Calculated properties

With PBE, we obtain for Mg₃MnTe₄ (P-4m2, no. 115) a max. atomic spin moment m_s of 4.169 μ_B. With PBEsol, we obtain for Ba2GdSbO6 (Fm-3m) a max. atomic spin moment m_s of 6.891 μ_B. Calculations on GeCrTe₃ (R-3, no. 148) (biaxially strained by +2% in the (0001) plane, cell otherwise fixed) with PBE+D3(BJ) yield a max. atomic spin moment m_s of 2.837 μ_B, a strain-induced change in total energy of 7.505 meV/atom and a mean in-plane stress (negative in compression) of 2.326 GPa. Experiment gives unstrained GeCrTe3 (layered van der Waals crystal, ferromagnetic, R-3) an ordered moment of 3 μB (single crystal, for Cr, 10 K, magnetization). Calculations on La₂FeAlO₆ (Fm-3m, no. 225) (P = 7.5 GPa) with HSE06 yield a max. atomic spin moment m_s of 0.944 μ_B. With r2SCAN, we obtain for GeNi2O4 (I-42m) a max. atomic spin moment m_s of 1.627 μ_B. Measurements on GeNi2O4 (cubic, Fd-3m) find an ordered moment of 2.2 μB (for Ni, 4.2 K). With PBE+U, we obtain for K6FeO4 (P63mc) a max. atomic spin moment m_s of 4.130 μ_B. Calculations on ilmenite-type manganese metastannate with PBEsol yield a max. atomic spin moment m_s of 4.318 μ_B. With r2SCAN, we obtain for CsAgMnF6 (Imma) a max. atomic spin moment m_s of 3.380 μ_B. Calculations on Ca2Fe21B6 (Fm-3m) with PBE yield a max. atomic spin moment m_s of 2.550 μ_B. Calculations on Co₅SbAs (Fd-3m, no. 227) with PBE yield a max. atomic spin moment m_s of 1.280 μ_B. With r2SCAN, we obtain for Cu₆MnV₂F₁₈ (P-3m1, no. 164) a max. atomic spin moment m_s of 4.610 μ_B. With PBEsol, we obtain for Fe₂GaO₄ (Imma, no. 74) (ε_biax = -0.5% in the (100) plane) a max. atomic spin moment m_s of 3.570 μ_B, a strain-induced change in total energy of 0.585 meV/atom and a mean in-plane stress (negative in compression) of -1.525 GPa. With r2SCAN, we obtain for Mn₄In₃Al₂O₁₄ (P321, no. 150) a max. atomic spin moment m_s of 3.690 μ_B. Calculations on Co₂GaO₃F (Pnma, no. 62) with PBE+U yield a max. atomic spin moment m_s of 2.750 μ_B. With PBEsol+U, we obtain for chromium difluoride (P2₁/c, no. 14) (biaxially strained by +2.4% in the (100) plane, cell otherwise fixed) a max. atomic spin moment m_s of 3.130 μ_B. Measurements on CrF2 (P21/c) find an ordered moment of 3.6 μB (for Cr, give or take 0.2, at 1.9 K, by neutron diffraction, on a powder). With r2SCAN, we obtain for NiMn (P4/mmm, no. 123) a max. atomic spin moment m_s of 3.313 μ_B. Calculations on Na2FeO4 (Cmcm) (-0.8% biaxial strain in the (001) plane) with PBE yield a max. atomic spin moment m_s of 1.179 μ_B, a strain-induced change in total energy of 0.316 meV/atom and a mean in-plane stress (negative in compression) of -0.483 GPa. Calculations on ZrVO₄ (P-4m2, no. 115) with vdW-DF-cx yield a max. atomic spin moment m_s of 1.050 μ_B. Calculations on La₂MnAlO₆ (P4/mmm, no. 123) (P = 10 GPa) with PBEsol (remark: doubtful) yield a max. atomic spin moment m_s of 2.995 μ_B. With PBE+U, we obtain for Rb2AgFe3F12 (C2/m) a max. atomic spin moment m_s of 4.420 μ_B. With PBEsol, we obtain for HfNi₁₂Ga₃ (P4/mmm, no. 123) a max. atomic spin moment m_s of 0.000 μ_B. Calculations on NaScMn₂O₆ (I-42m, no. 121) with PBE (remark: not the ground state) yield a max. atomic spin moment m_s of 2.626 μ_B. With vdW-DF2, we obtain for K₃CrF₇ (P4/mbm, no. 127) (FM ordering) a max. atomic spin moment m_s of 1.815 μ_B. With PBE+U, we obtain for BaFe₂B₂O₇ (Cmcm, no. 63) a max. atomic spin moment m_s of 4.210 μ_B.